Calculated properties

tetragonal TiHgCu₂S₄ [I-42m, tetragonal], +2.25% uniaxial strain along [100] / SevenNet-l3i5 (machine-learned potential) / average volume per atom 20.7 Å³ per atom
tetragonal Sn₂ZnMgSb₄ [I-4, tetragonal] / GGA-PBEsol / average volume per atom 32.6 Å³ per atom
cubic Lu₄NO₃ [Pm-3m, cubic] / DFT-LDA / average volume per atom 12.3 Å³ per atom
hexagonal Ga₃CuNiPdY₃ [P-6, hexagonal] / r²SCAN / average volume per atom 18.6 Å³ per atom
tetragonal VBe₁₂ [I4/mmm, tetragonal] / PET-OMat-S (machine-learned potential) / average volume per atom 8.3 Å³ per atom
rhombohedral PtMoW₂ [R-3m, rhombohedral] / r²SCAN / average volume per atom 15.8 Å³ per atom
monoclinic PoSe₂ [C2/m, monoclinic] / rVV10 / average volume per atom 29.8 Å³ per atom
orthorhombic SnLi₂S₂Se [Cmc2₁, orthorhombic] / r²SCAN / average volume per atom 23.3 Å³ per atom
thortveitite-type Mg₂As₂O₇ / GGA-PBEsol / average volume per atom 11.9 Å³ per atom [experiment: volume 11.77 Å³/atom (diffraction)]
Zn2SnSiO6 [R3] / GGA-PBEsol / average volume per atom 9.8 Å³ per atom
TiCo [Pnma] / HISS (remark: doubtful: it relaxed to a cell whose proportions differ from the given one's by over 8%) / average volume per atom 12.7 Å³ per atom
monoclinic InSc₆AlN₈ [C2/m, monoclinic] / r²SCAN / average volume per atom 11.3 Å³ per atom
orthorhombic Co₆Hf₃B₃Si₂Ge [Fmm2, orthorhombic], -2.25% biaxial strain in the (001) plane / r2SCAN+rVV10+SOC / average volume per atom 11.3 Å³ per atom
rhombohedral TaAg₃SSe₃ [R3m, rhombohedral], -1% biaxial strain in the (11-20) plane / PET-OMat-S (machine-learned potential) / average volume per atom 29.9 Å³ per atom
orthorhombic Nb₅B₆ [Cmmm, orthorhombic] / PET-OMAD-S (machine-learned potential) / average volume per atom 10.6 Å³ per atom
tetragonal Ga₄Ru₂TaTi [P4mm, tetragonal] / GGA-PBEsol / average volume per atom 15.5 Å³ per atom
CsPbBr3 [Cmcm] / N12 / average volume per atom 39.4 Å³ per atom [experiment: CsPbBr3 (Pnma): volume 39.83 Å³/atom (diffraction)]
monoclinic Sn₂CuAu₇Ag [Cm, monoclinic] / PET-OMat-S (machine-learned potential) / average volume per atom 19.3 Å³ per atom
rhombohedral AgNiCo₃Nb [R3m, rhombohedral], at 2 GPa / GGA-PBEsol / average volume per atom 12.1 Å³ per atom
orthorhombic CoZrGe [Pnma, orthorhombic], +1% uniaxial strain along [010] / r²SCAN / average volume per atom 15.4 Å³ per atom
tetragonal Bi₂Ba₄Se [I4/mmm, tetragonal] / HSE / average volume per atom 47.1 Å³ per atom
cubic Laves phase Ir₂Np / DFT-LDA / average volume per atom 16.9 Å³ per atom [experiment: volume 17.64 Å³/atom (diffraction)]
triclinic C₁₆H₄Cl₄N₄ [P-1, triclinic], -0.5% biaxial strain in the (001) plane / r2SCAN+D3(BJ) / average volume per atom 12.5 Å³ per atom [experiment: unstrained C16H4Cl4N4 (P-1): volume 12.89 Å³/atom (296 K, diffraction)]
PbCdSn2Se4 [Cccm] / GGA-PBEsol / average volume per atom 25.9 Å³ per atom
orthorhombic CoZrSi₃ [Cmmm, orthorhombic] / GGA-PBEsol / average volume per atom 14.7 Å³ per atom
rhombohedral MnKBr₆ [R-3, rhombohedral] / PET-OMat-S (machine-learned potential) / average volume per atom 33.9 Å³ per atom
monoclinic GaIn₃S₄Te₂ [Cm, monoclinic], at 3 GPa / PET-OMat-S (machine-learned potential) / average volume per atom 27.2 Å³ per atom
rhombohedral HgLaSbS [R-3m, rhombohedral] / GGA-PBEsol / average volume per atom 27.9 Å³ per atom
NiAgCu6 [Pmm2] / HSE / average volume per atom 12.6 Å³ per atom
monoclinic Cu₃Pd₈ [C2/m, monoclinic] / GGA-PBEsol / average volume per atom 13.8 Å³ per atom
trigonal ordered Sn₀.₁₂₅Ge₀.₈₁₂₅Si₀.₀₆₂₅ [P3m1, trigonal] / GGA-PBEsol / average volume per atom 24.0 Å³ per atom
SrAuSn2 [Cmcm], -2% uniaxial strain along [100] / GGA-PBEsol / average volume per atom 26.7 Å³ per atom